Simulation summary

1. Li3Sr2YbBiSb2 (Amm2, #38): r2SCAN+rVV10 V/N 27.1 A^3/atom
2. La3Cu3Zn (Cmcm, #63): r2SCAN meta-GGA V/N 22.6 A^3/atom
3. Rh8Pd (I4/mmm, #139): r2SCAN meta-GGA V/N 13.8 A^3/atom
4. CsKSrI4 (I4mm, #107): r2SCAN+rVV10 V/N 52.4 A^3/atom
5. NiPdGe2 (Pmc21, #26): r2SCAN meta-GGA V/N 14.7 A^3/atom
6. Mg2Rh5GaSi2 (P4/mbm, #127): r2SCAN meta-GGA V/N 14.5 A^3/atom
7. C16H16BrNO5 (P21, #4): r2SCAN+rVV10 V/N 9.5 A^3/atom
8. La2Au (Pnma, #62): r2SCAN meta-GGA V/N 30.6 A^3/atom
9. yttrium monotelluride (P63/mmc, #194): r2SCAN+rVV10 V/N 29.0 A^3/atom; vs observed: YTe (Fm-3m): volume = 28.30 Å³/atom (diffraction)
10. Pd2Au8Zn (C2/m, #12): r2SCAN meta-GGA V/N 16.7 A^3/atom
11. Rh7Pt3 (C2/m): r2SCAN meta-GGA V/N 14.2 A^3/atom
12. Cs2Pr2NpSe6 (C2/m, #12): r2SCAN+rVV10 V/N 36.7 A^3/atom
13. Ag4NiF7 (P-1): r2SCAN+U V/N 13.4 A^3/atom
14. MnV3Se8 (P63mc, #186): r2SCAN meta-GGA V/N 21.4 A^3/atom
15. V3SeI7 (P1, #1): r2SCAN+U+rVV10 V/N 32.2 A^3/atom
16. VCo5Al4 (P4/mmm, #123): r2SCAN meta-GGA V/N 11.6 A^3/atom